DFT results

Crystal & Symmetry & Case & observed & Theory & Remark & Result \\
\hline
In3AlP4 & P-4m2 & - & - & GGA-PBEsol & - & lattice constant a 4.078 Å; lattice constant c 11.53 Å; density 4.289 g/cm³; mean distance to the nearest neighbour 2.480 Å \\
LuScSi₂O₇ & #5 & ε_biax = -1.6% in the (010) plane & - & GGA-PBE & - & mean electron effective mass 2.41 m_e \\
WSSe & #8 & +1.5% strain applied along the [010] axis & - & GFN1-xTB (tight binding) & - & volume 18.0 Å³/atom \\
Ba₃Hf₂TiO₉ & #123 & - & - & MACE-MPA-0 (machine-learned potential) & - & formation energy -3.42 eV/atom \\
wurtzite InN & P63mc & +1.5% uniaxial strain along [0001] & unstrained InN (P63mc): volume 15.39 Å³/atom (diffraction) & vdW-DF-cx & - & volume 16.2 Å³/atom \\
VWCr2N2 & P4mm & - & - & r²SCAN & doubtful & density of states within about 0.2 eV of the Fermi level 0.434 states/eV per atom \\
BeO & P42/mnm & +2% biaxial strain in the (001) plane, other dimensions held & unstrained BeO (P63mc): band gap 10.6 eV & GW (G₀W₀@PBE) & - & theoretical smallest direct gap 9.595 eV \\
Cd₂HgF₆ & #12 & - & - & LDA & - & formation energy -2.28 eV/atom \\
orthorhombic Cu₃AsS₄ & - & - & formation enthalpy -0.2319 eV/atom (enargite, 298.15 K) & r²SCAN & - & formation energy -0.30 eV/atom \\
Ag2CoAl & P3m1 & - & - & LDA (VWN) & - & density of states within about 0.2 eV of the Fermi level 0.673 states/eV per atom; mean Fermi velocity 3.841 10⁵ m/s; spin polarisation near the Fermi level -34.29 % \\
WTiO₄ & #14 & -1% strain applied along the [100] axis & - & GGA-PBE & - & volume 11.1 Å³/atom \\
HfZr2MoC2N2 & Cm & - & - & LDA & - & density of states within about 0.2 eV of the Fermi level 0.503 states/eV per atom \\
zirconium(IV) telluride & - & ultrathin sheet, lattice parameters set to TiTe₂ values & - & revPBE & - & density of states within about 0.2 eV of the Fermi level 0.463 states/eV per atom \\
LaTiSi2 & Pmn21 & - & - & GGA-PBEsol & - & density of states within about 0.2 eV of the Fermi level 0.659 states/eV per atom \\
TaAl₅ & #182 & - & - & r²SCAN & - & volume 15.9 Å³/atom \\
Ba₂TiSnO₆ & #123 & +1.5% strain applied along the [110] axis & - & GGA-PBE & - & theoretical band gap 1.83 eV \\